DFT results

PBE gives TaNbP2 (Imm2, no. 44) (+1.5% shear, axes [010] and [001]) a strain energy of 1.083 meV/atom and a τ of 1.466 GPa.
r2SCAN+rVV10 predicts that SiGe5C2 (P3m1, no. 156) has a near-Fermi-level density of states (DOS, window half-width ≈ 0.2 eV) of 0.262 states/eV per atom.
PBEsol predicts that Na2MnGeS4 (I-42m, no. 121) (under biaxial strain of -3.6% in the (110) plane, other dimensions fixed) has an average nearest-neighbor distance of 2.418 Å, a d_min(S–first shell) of 2.227 Å and a longest S bond length in the first coordination shell of 2.390 Å.
PBE gives Ti3N2O3 (Cmc2_1, no. 36) ((001) in-plane biaxial strain of +0.8%) a me* of 1.47 m₀.
PBEsol predicts that MgCdNiO3 (Cmc21) (on the lattice of MgCdZnO3) has a magnetization M of 0.34 μB per atom.
LDA gives HfV2IrO8 (C2/m, no. 12) a near-Fermi-level density of states (DOS, window half-width ≈ 0.4 eV) of 0.359 states/eV per atom and a maximum local spin moment of 0.002 μB.
Measurements on ZnSiO3 (C2/c) find a volume of 11.05 Å³/atom (diffraction). MACE-MPA-0 (machine-learned potential) predicts that ZnSiO3 (zinc metasilicate) (R32, no. 155) has a mean atomic volume of 9.2 Å³/atom.
PBE+D3(BJ)-ATM gives KSrCO3F (P-6m2, no. 187) a static dielectric constant κ of 11.2.